{"formula": "SrCuZnF7", "sg": "P21/c", "xc": "DFT-HSE06", "calculated bandgap energy [eV]": 3.76}
{"formula": "rhombohedral Zn3N2", "sg": "R-3m", "xc": "DFT-r2SCAN", "calculated bandgap energy [eV]": 0.00, "observed": "Zn3N2 (cubic anti-bixbyite, Ia-3): optical gap 1.35 eV (film, optical transmittance and reflectance)"}
{"formula": "orthorhombic ThFe2SiC", "sg": "Cmcm", "xc": "DFT-r2SCAN", "calculated bandgap energy [eV]": 0.00}
{"formula": "cubic Cs8PtAu6", "sg": "Fm-3m", "xc": "DFT-HSE06", "calculated bandgap energy [eV]": 1.71}
{"formula": "hexagonal NiO", "sg": "P63/mmc", "xc": "r2SCAN+U", "calculated bandgap energy [eV]": 3.28, "observed": "NiO (rock salt, Fm-3m): band gap 3.7 eV"}
{"formula": "PbMgCd4O2(OH)6F4", "sg": "Pm", "xc": "GW (G0W0@HSE06)", "calculated bandgap energy [eV]": 3.96}
{"formula": "orthorhombic Mg3HgO4", "sg": "Pmn21", "xc": "DFT-HSE06", "calculated bandgap energy [eV]": 2.57}
{"formula": "monoclinic Cu2HfO5", "sg": "C2/m", "xc": "DFT-r2SCAN", "calculated bandgap energy [eV]": 0.00}
{"formula": "trigonal BiRhRuO6", "sg": "P-31m", "xc": "r2SCAN+rVV10", "calculated bandgap energy [eV]": 0.00}
{"formula": "monoclinic Tl2NiGeO5", "sg": "P21/m", "xc": "r2SCAN+U", "calculated bandgap energy [eV]": 0.37}
{"formula": "Ag3CuTeS", "sg": "I213", "xc": "HSE06+D3", "calculated bandgap energy [eV]": 1.03}
{"formula": "hexagonal MnO", "sg": "P63/m", "xc": "r2SCAN+U", "calculated bandgap energy [eV]": 1.11, "observed": "MnO (Fm-3m): band gap 4.1 eV (powder, O K-edge x-ray emission and absorption)"}
{"formula": "tetragonal Co10Be11Al5", "sg": "P4/mmm", "xc": "DFT-PBEsol", "calculated bandgap energy [eV]": 0.00}
{"formula": "cubic ZnTe", "sg": "Im-3", "case": "start: HSE06", "xc": "GW (G0W0@HSE06)", "calculated bandgap energy [eV]": 3.26, "observed": "ZnTe (F-43m): band gap 2.26 eV"}
{"formula": "BiZn2Mn2GaTe4", "sg": "R3m", "xc": "DFT-HSE06", "calculated bandgap energy [eV]": 0.72}
{"formula": "monoclinic Be4Mn2B2O11", "sg": "Cc", "xc": "DFT-HSE06", "calculated bandgap energy [eV]": 2.88}
{"formula": "monoclinic Ca2SiO4", "sg": "Cm", "xc": "DD-RSH-CAM", "calculated bandgap energy [eV]": 7.82}
{"formula": "tetragonal Sc2Ir5Si2B", "sg": "P4/mbm", "xc": "DFT-r2SCAN", "calculated bandgap energy [eV]": 0.00}
{"formula": "monoclinic Co2Mn3SiO10(OH)2", "sg": "Pm", "xc": "DFT-HSE06", "calculated bandgap energy [eV]": 2.59}
{"formula": "orthorhombic GaSbS3", "sg": "Pnma", "xc": "DFT-HSE06", "calculated bandgap energy [eV]": 2.06}
{"formula": "trigonal Zn8Mo3O14", "sg": "P3", "case": "spin-unpolarized", "xc": "DFT-r2SCAN", "calculated bandgap energy [eV]": 1.45}
{"formula": "tetragonal CrHfTe", "sg": "P4/nmm", "xc": "r2SCAN+rVV10", "calculated bandgap energy [eV]": 0.00}
{"formula": "CdBeSe2", "sg": "I-42d", "xc": "DFT-HSE06", "calculated bandgap energy [eV]": 2.81}
{"formula": "tetragonal Ga2SbAs", "sg": "I-42d", "xc": "DD-r2SCANH with spin-orbit coupling", "calculated bandgap energy [eV]": 0.88, "observed": "GaAs0.5Sb0.5 (alloy, F-43m): band gap 0.81 eV"}